At the r²SCAN level, HTlV (space group Pmm2) shows a ΔE$_f$ of -0.14 eV atom⁻¹.
At the r²SCAN level, NaNbO$_6$Rh$_2$ (space group R$\bar{3}$) shows a net spin moment of 0.00 μ_B/atom.
According to r2SCAN+U, CuMnO$_2$ (space group C2/c) has an energy by which the lowest altermagnetic ordering is favored over its best non-AM competitor of -10.3 meV per magnetic atom.
According to r²SCAN, FeGaMn$_2$ (space group Imm2) has a volume per atom of 13.0 Å³/atom.
According to r2SCAN+rVV10, ordered Hg$_{0.6}$Cd$_{0.4}$Te (space group P6$_3$mc) has a net spin moment of 0.00 μ_B/atom.
At the r²SCAN level, F$_{15}$H$_3$K$_3$NOTi$_2$ (space group P1) shows a G of 6 GPa and a Young's modulus of elasticity of 16 GPa.
According to r²SCAN, Co$_4$Sn$_5$ (space group P$\bar{3}$m1) (remark: the magnetic order is undecided) has a maximum local magnetic moment of 2.02 Bohr magnetons, a J$_s$ of 0.37 T, a magnitude of the spin polarization at the Fermi level of 37 % and a min(E$_{non}$-FM) − E$_{FM}$ of 0.0 meV per magnetic atom.
At the r2SCAN+rVV10 level, BiInNb$_3$ (space group P4/nmm) shows a density of 9.43 g/cm3, a decomposition energy (negative if stable) of 34 meV/atom, a cohesive energy of 5.16 eV atom⁻¹ and a N(E$_F$) of 0.62 per eV per atom.
At the r2SCAN+rVV10 level, LaO$_6$TeY (space group P2/c) shows a density of 6.15 g/cm3 and a cohesive energy of 5.93 eV atom⁻¹.
According to r²SCAN, Fe$_3$Ta (space group Cmcm) has a ΔE$_f$ of -0.01 eV atom⁻¹.
At the r²SCAN level, NiTi2N3 (space group C2/m) shows a G of 64 GPa and a Young's modulus of elasticity of 175 GPa.
At the r²SCAN level, Li$_4$O (space group Pmmn) shows a density of 1.09 g/cm3, a decomposition energy (negative if stable) of 35 meV/atom, a cohesive energy of 2.98 eV atom⁻¹ and a N(E$_F$) of 0.17 per eV per atom.
According to GGA-PBEsol, B2 BePd has a G of 33.4 GPa and a Young's modulus of elasticity of 95 GPa.
According to a fit to the RPA's screening (on r2SCAN's bands), AlB$_2$O$_6$Y (space group P6$_3$/m) has an inverse screening radius of 1.47 Å⁻¹.
At the r²SCAN level, Ca2SnSiTe6 (space group C2/m) shows a volume per atom of 34.0 Å³/atom.
At the r2SCAN+rVV10 level, RhSbSe (space group P213) shows an incompressibility of 128 GPa.
At the DD-r2SCANH with spin-orbit coupling level, Ag2SiO3 (space group Cmc21) shows an offset of the lowest direct gap above the band gap computed with DD-r²SCANH of 0.30 eV.
At the r²SCAN level, FeInO$_6$Te (space group P$\bar{4}$2$_1$m) shows a maximum local magnetic moment of 3.92 Bohr magnetons, a J$_s$ of 0.00 T and a min(E$_{non}$-FM) − E$_{FM}$ of -96 meV per magnetic atom.
According to r2SCAN with spin-orbit coupling, self-consistent, Cr$_5$Te$_8$ (space group P$\bar{3}$m1) has a magnetic anisotropy energy density K calculated self-consistently with r²SCAN of 0.17 MJ/m³ and a self-consistent r2SCAN magnetic anisotropy energy per magnetic atom of 0.071 meV.
At the r²SCAN level, YNiB (space group P21/c) (no spin) shows a ΔE$_f$ of -0.49 eV atom⁻¹.
According to PBEsol+DMFT at 600 K with a fixed double counting, paramagnetic, TiTaS6 (space group P-1) (double counting: fixed, bands: pbesol, kelvin: 600) has an energy gap from paramagnetic DMFT of 0.0 eV, a DMFT mass enhancement of 1.25, a DMFT Sommerfeld coefficient C$_{el}$/T per formula unit of 4.8 mJ/(mol K²), a largest screened local moment along one axis from paramagnetic DMFT of 0.24 Bohr magnetons and a maximum instantaneous local moment along a single axis (DMFT) of 1.53 Bohr magnetons.
At the r²SCAN level, GeMgO$_3$Zn (space group P$\bar{1}$) shows a net spin moment of 0.00 μ_B/atom.
In experiments on Ag2O (Pn-3m), the formation enthalpy is -31 kJ/mol (298 K, Kubaschewski thermochemical tables). According to HSE, Ag2O (space group Fd-3m) has a ΔE$_f$ of 0.03 eV atom⁻¹.
According to r2SCAN+rVV10, Au$_2$O$_4$Sn (space group Amm2) has a net spin moment of 0.00 μ_B/atom.
According to HSE, AsCdNa (space group P4/nmm) has a theoretical E$_{gap}$ of 0.44 eV.
At the r2SCAN+rVV10 level, S$_4$Si$_3$ (space group P6$_2$22) shows a net spin moment of 0.00 μ_B/atom.
At the r2SCAN+U level, LaMnO$_5$Sn (space group Pc) shows a density of 6.18 g/cm3.
At the r2SCAN+U level, CeO$_4$Tm$_2$ (space group I4/mmm) shows a ΔE$_f$ of -3.62 eV atom⁻¹.
According to r2SCAN+rVV10, Nb9VO25 (space group P-1) has a volume per atom of 11.7 Å³/atom.
At the r2SCAN+rVV10 level, Ga$_2$S$_5$Ti (space group P2/c) shows a theoretical E$_{gap}$ of 0.00 eV.
According to r2SCAN+rVV10, GeP$_4$Si$_2$ (space group C2/m) has a density of 2.82 g/cm3, a decomposition energy (negative if stable) of 43 meV/atom and a cohesive energy of 4.09 eV atom⁻¹.
At the r2SCAN+DMFT at 600 K with a fixed double counting level, Bi$_3$Co (space group P$\bar{3}$) (double counting: fixed, bands: r2scan, kelvin: 600) shows a magnetic-ion contribution to the states at the poorer edge of the DMFT gap (0 if there is no gap or a wide band sets it) of 0.00 %.